formula  space group  theory  result  experiment
MoMn$_{2}$N$_{4}$  Fd$\bar{3}$m  r²SCAN  net spin moment 1.11 μB per atom  -
Cs2FeH5  Cm  r²SCAN  maximum on-site magnetic moment 0.07 μ_B; saturation magnetization 0.00 T; energy by which FM order is favored over the best competing order 1 meV per magnetic atom  -
WBa$_{3}$O$_{6}$  Fm$\bar{3}$m  HSE  calculated minimum direct band gap 4.13 eV  -
K$_{2}$GeF$_{6}$  Fm$\bar{3}$m  PBE0  E$_{form}$ -2.88 eV per atom  K2GeF6 (P-3m1): formation enthalpy = -2603 kJ/mol (at 298 K, by solution calorimetry)
TaInS$_{3}$I  Pmmn  r²SCAN+rVV10  volume per atom 27.6 A^3/atom  -
HfNBr  Pmmn  GGA-PBE  net spin moment 0.00 μB per atom  -
Hf$_{3}$MgH$_{8}$  Pm$\bar{3}$m  HSE  calculated bandgap 0.00 eV  -
IrMnY$_{2}$O$_{6}$  P2$_{1}$/c  r²SCAN  volumetric mass density 7.62 g/cm3; decomposition energy (negative if stable) 92 meV/atom; atomization energy per atom 6.21 eV per atom  -
SrRhSn2  Cmcm  r²SCAN  volume per atom 25.8 A^3/atom  -
CrNiF$_{6}$  R$\bar{3}$  GGA-PBE  maximum on-site magnetic moment 1.72 μ_B; saturation magnetization 0.00 T; magnitude of the spin polarisation P at the Fermi energy 100 %  -
Cu(AsF6)F  Imma  r²SCAN  E$_{form}$ -2.13 eV per atom  -
Mn$_{3}$Na$_{5}$P$_{4}$  P$\bar{4}$2m  r²SCAN  volumetric mass density 2.83 g/cm3; decomposition energy (negative if stable) 87 meV/atom; atomization energy per atom 2.95 eV per atom; total DOS at the Fermi energy 0.43 per eV per atom  -
BeZnS$_{2}$  F$\bar{4}$3m  HSE  calculated minimum direct band gap 3.71 eV  -
Hf3N4  R-3m  GGA-PBE  volume per atom 12.2 A^3/atom  Hf3N4 (I-43d): volume = 10.75 Å³/atom (diffraction)
2H-MoSe$_{2}$  -  r²SCAN+D4  calculated difference between the minimum direct gap and the fundamental band gap of the freestanding monolayer 0.00 eV; monolayer ionization potential 5.55 eV; vacuum-level shift from one side of a freestanding layer to the other 0.00 eV; calculated bandgap difference ΔE$_{g}$ (isolated layer minus bulk crystal) 0.56 eV; net magnetic moment per unit area of a freestanding monolayer 0 μB per nm²  -
La6GaBr7  Fm-3m  r²SCAN+U  rigidity modulus 15.5 GPa; tensile modulus 40.2 GPa  -
ThGeS  I4/mmm  r²SCAN  ΔE$_{rxn}$ for S(s) loss 2.94 eV per S atom; mass of sulfur liberated in step 1 relative to initial sample mass 9.5 %  -
MnCo$_{2}$NaO$_{6}$  Cm  r²SCAN+U  maximum on-site magnetic moment 2.62 μ_B; saturation magnetization 0.00 T; energy by which FM order is favored over the best competing order -6 meV per magnetic atom  -
CsNiSe$_{2}$H  P2$_{1}$/m  r²SCAN  calculated minimum direct band gap 0.92 eV  -
CuNaTe  P4/nmm  HSE  calculated minimum direct band gap 1.68 eV  -
AuCs$_{2}$BrCl$_{6}$  C2/m  r²SCAN+rVV10  net spin moment 0.00 μB per atom  -
VBr$_{3}$  Ama2  r²SCAN+U+rVV10  maximum on-site magnetic moment 1.87 μ_B; saturation magnetization 0.22 T; energy by which FM order is favored over the best competing order 4 meV per magnetic atom  -
rosiaite (PbSb$_{2}$O$_{6}$)  -  HSEsol  volume per atom 14.4 A^3/atom  volume = 14.49 Å³/atom (diffraction)
Ga$_{2}$RaCl$_{8}$  I$\bar{4}$  HSE  calculated minimum direct band gap 5.60 eV  -